First-principles data

With PBEsol0, we obtain for ZrTi₂GeO₈ [No. 82] a minimum optical phonon frequency ω_min at the Γ point (imaginary modes negative) of 137.0 cm-1. Calculations on RbCrS₂ [No. 160] ((101̄0) biaxial strain, ε∥ = +2%, ε⊥ = 0) with HSE06 yield a minimum optical phonon frequency ω_min at the Γ point (imaginary modes negative) of 74.32 cm-1. With r2SCAN+D3(BJ), we obtain for boron nitride [No. 216] (uniaxially strained by +2% along [001], zero transverse strain) a minimum optical phonon frequency ω_min at the Γ point (imaginary modes negative) of 1017 cm-1, a one-third of the trace of the high-frequency dielectric tensor of 4.470, a static refractive index n(0) averaged over directions of 2.114 and an extraordinary minus ordinary refractive index of 0.021. In the lab, unstrained BN (hexagonal layered (hBN), P63/mmc) shows a size of the birefringence of 0.9 (single crystal, at 250 nm, optically negative, imaging spectroscopic ellipsometry). In the lab, unstrained BN (zincblende, F-43m) shows an electronic permittivity of 4.5 and a refractive index of 2.117 (visible range). Calculations on Mg₃Cd₂Se₅ [No. 119] (using the Mg₃Hg₂Se₅ cell parameters) with r2SCAN yield a minimum optical phonon frequency ω_min at the Γ point (imaginary modes negative) of 39.63 cm-1. Calculations on Ga₄PN₂Sb [No. 115] with HSE06 yield a minimum optical phonon frequency ω_min at the Γ point (imaginary modes negative) of 53.52 cm-1. Calculations on β-YDS with PBEsol yield a minimum optical phonon frequency ω_min at the Γ point (imaginary modes negative) of 110.3 cm-1, a directionally averaged lattice thermal conductivity κL at 300 K of 8.172 W/(m·K) and an isotopically pure lattice thermal conductivity κ_pure at 300 K, averaged over x, y and z of 8.182 W/(m·K). Experimentally, it has a thermal conductivity of 6.3 W/(m K) (polycrystal, 295 K, steady-state thermoreflectance). Calculations on YAu₂Al [No. 225] (using the YAu₂In cell parameters) with PET-OMat-S (machine-learned potential) yield a minimum optical phonon frequency ω_min at the Γ point (imaginary modes negative) of 48.48 cm-1. With LDA, we obtain for SnHf₂SiO₈ [No. 12] a minimum optical phonon frequency ω_min at the Γ point (imaginary modes negative) of 67.20 cm-1. Calculations on Cd₂ThS₄ [No. 65] with PBEsol yield a minimum optical phonon frequency ω_min at the Γ point (imaginary modes negative) of 17.73 cm-1. Calculations on SrHSI [No. 186] with HSE06 yield a minimum optical phonon frequency ω_min at the Γ point (imaginary modes negative) of 31.23 cm-1. Calculations on VPb₂Cl₆ [No. 12] with r2SCAN+rVV10 yield a minimum optical phonon frequency ω_min at the Γ point (imaginary modes negative) of 39.06 cm-1. With r2SCAN, we obtain for AgAlO2 [Pna21] a minimum optical phonon frequency ω_min at the Γ point (imaginary modes negative) of 49.00 cm-1.